DFT results

Crystal & Space group & Case & measured & Theory & Result \\
\hline
Lu-Mn-Ni-In compound LuMnNi4In2 & R-3m & -0.8% biaxial strain in the (0001) plane & - & GGA-PBE & lattice constant a 4.367 Å; lattice constant c 22.01 Å; density 9.517 g/cm³; mean distance to the nearest neighbour 2.610 Å; shortest distance from Ni to its first shell of neighbours 2.543 Å; longest distance from Ni to its first shell of neighbours 3.054 Å \\
sodium lithium fluoride (Na5LiF6) & P-3m1 & - & - & GGA-PBE & lattice constant a 3.260 Å; lattice constant c 16.05 Å; density 2.650 g/cm³; mean distance to the nearest neighbour 2.299 Å \\
zirconium tantalum nitride (ZrTaN2) & P-6m2 & at 2 GPa & - & GGA-PBEsol & lattice constant a 3.030 Å; lattice constant c 5.521 Å; density 11.35 g/cm³; mean distance to the nearest neighbour 2.208 Å; mean distance from the Zr site to its 6 nearest neighbours 2.271 Å \\
CuCaOS & Pmmm & at 10 GPa & - & GGA-PBE & lattice constant a 3.408 Å; lattice constant b 4.087 Å; lattice constant c 4.274 Å; density 4.231 g/cm³; mean distance to the nearest neighbour 2.221 Å; shortest distance from Ca to its first shell of neighbours 2.661 Å \\
ordered Cd0.6Hg0.4S0.6Se0.4 & R3m & -1.5% biaxial strain in the (0001) plane & - & GGA-PBE & lattice constant a 4.221 Å; lattice constant c 53.15 Å; density 6.030 g/cm³; mean distance to the nearest neighbour 2.587 Å; shortest distance from S to its first shell of neighbours 2.557 Å; longest distance from S to its first shell of neighbours 2.592 Å \\
PbTiS2Se2 & P3m1 & +0.75% biaxial strain in the (0001) plane & - & rev-vdW-DF2 & lattice constant a 3.710 Å; lattice constant c 11.77 Å; density 5.648 g/cm³; mean distance to the nearest neighbour 2.620 Å; shortest distance from Ti to its first shell of neighbours 2.468 Å; longest distance from Ti to its first shell of neighbours 2.629 Å \\
niobium tungsten tin sulfide (NbWSn2S8) & Cm & +2% uniaxial strain along [100] & - & PBE+D3(BJ) & lattice constant a 12.50 Å; lattice constant b 6.827 Å; lattice constant c 6.233 Å; density 5.156 g/cm³; mean distance to the nearest neighbour 2.446 Å; shortest distance from W to its first shell of neighbours 2.365 Å \\
LaBCO & Pmmm & - & a = 3.923, c = 11.782 Å (La-123 structure, X-ray diffraction, on the paper's own axes) & GGA-PBE & lattice constant a 3.898 Å; lattice constant b 3.977 Å; lattice constant c 11.91 Å; density 6.438 g/cm³; mean distance to the nearest neighbour 2.124 Å \\
Re-Ru compound ReRu & P3m1 & -1.5% biaxial strain in the (0001) plane & - & GGA-PBEsol & lattice constant a 2.685 Å; lattice constant c 21.86 Å; density 17.48 g/cm³; mean distance to the nearest neighbour 2.663 Å; shortest distance from Re to its first shell of neighbours 2.644 Å; longest distance from Re to its first shell of neighbours 2.756 Å \\
Co6ZrGe3Si3 & P-6m2 & at 6 GPa & - & r²SCAN & lattice constant a 4.890 Å; lattice constant c 7.554 Å; density 7.930 g/cm³; mean distance to the nearest neighbour 2.360 Å \\
VMoS2Te2 & P3m1 & - & - & PBE+D3(BJ) & lattice constant a 3.328 Å; lattice constant c 12.75 Å; density 6.329 g/cm³; mean distance to the nearest neighbour 2.485 Å \\
TiCa2GeN4 & I-4 & -3% biaxial strain in the (001) plane & - & GGA-PBEsol & lattice constant a 5.212 Å; lattice constant c 8.161 Å; density 3.845 g/cm³; mean distance to the nearest neighbour 2.000 Å; shortest distance from Ti to its first shell of neighbours 1.909 Å; longest distance from Ti to its first shell of neighbours 1.909 Å \\
WTiV2O8 & P2/m & - & - & GGA-PBE & lattice constant a 4.692 Å; lattice constant b 2.905 Å; lattice constant c 9.383 Å; density 5.993 g/cm³; mean distance to the nearest neighbour 1.939 Å; β of the conventional cell 90.62 ° \\
In4TeSeS2 & - & sheet & - & r²SCAN & lattice constant a 4.040 Å; lattice constant b 6.952 Å; mean distance to the nearest neighbour 2.589 Å; height between the outermost atoms 5.601 Å; shortest distance from Te to its first shell of neighbours 2.810 Å; longest distance from Te to its first shell of neighbours 2.821 Å \\
BaCdAsF & P4/nmm & - & a = 4.401 Å (powder) & LDA & lattice constant a 4.333 Å; lattice constant c 9.246 Å; density 6.576 g/cm³; mean distance to the nearest neighbour 2.668 Å \\
ordered In0.75Al0.25N & Cm & +0.75% biaxial strain in the (001) plane & - & r²SCAN & lattice constant a 12.70 Å; lattice constant b 3.449 Å; lattice constant c 5.936 Å; density 6.197 g/cm³; mean distance to the nearest neighbour 2.026 Å; shortest distance from N to its first shell of neighbours 1.915 Å \\
EuZnAs & P213 & - & - & PBE+U & lattice constant a 6.756 Å \\
Mn-Fe-Ni compound MnFeNi2 & Pmmm & -0.75% biaxial strain in the (010) plane & - & GGA-PBEsol & lattice constant a 2.458 Å; lattice constant b 3.560 Å; lattice constant c 4.912 Å; density 8.813 g/cm³; mean distance to the nearest neighbour 2.441 Å; shortest distance from Fe to its first shell of neighbours 2.456 Å \\
damiaoite (In2Pt) & - & at 2 GPa & In2Pt (C1 (fluorite or antifluorite type), Fm-3m) at ambient pressure: a = 6.35 Å; In2Pt (damiaoite, Fm-3m) at ambient pressure: density 10.94 g/cm³ & GGA-PBEsol & lattice constant a 6.336 Å; density 11.09 g/cm³; mean distance to the nearest neighbour 2.744 Å; shortest distance from In to its first shell of neighbours 2.744 Å; longest distance from In to its first shell of neighbours 2.744 Å; change in volume -1.721 % \\
Rh-Cu-Al compound RhCuAl2 & P4/mmm & - & - & GGA-PBEsol & lattice constant a 2.971 Å; lattice constant c 5.959 Å; density 6.957 g/cm³; mean distance to the nearest neighbour 2.574 Å; shortest distance from Al to its first shell of neighbours 2.573 Å; longest distance from Al to its first shell of neighbours 2.578 Å \\
titanium monoaluminide & P-6m2 & - & TiAl (P4/mmm): density 3.9 g/cm³ & GGA-PBE & lattice constant a 2.880 Å; lattice constant c 4.645 Å; density 3.725 g/cm³; mean distance to the nearest neighbour 2.856 Å; shortest distance from Ti to its first shell of neighbours 2.856 Å; longest distance from Ti to its first shell of neighbours 2.880 Å \\
indium gallium nitride (InGa2N3) & P3m1 & -2% biaxial strain in the (0001) plane & - & GGA-PBEsol & lattice constant a 3.226 Å; lattice constant c 16.39 Å; density 6.661 g/cm³; mean distance to the nearest neighbour 1.959 Å; shortest distance from Ga to its first shell of neighbours 1.916 Å; longest distance from Ga to its first shell of neighbours 1.970 Å \\
Li2NbSbO6 & R-3 & - & - & GGA-PBE & lattice constant a 5.195 Å; lattice constant c 13.85 Å; density 4.994 g/cm³; mean distance to the nearest neighbour 1.987 Å \\
TiS2 & P42/nmc & at 4 GPa & TiS2 (P-3m1) at ambient pressure: density 3.22 g/cm³ (293 K) & GGA-PBEsol & lattice constant a 4.131 Å; lattice constant c 5.941 Å; density 3.668 g/cm³; mean distance to the nearest neighbour 2.382 Å; shortest distance from Ti to another atom 2.382 Å \\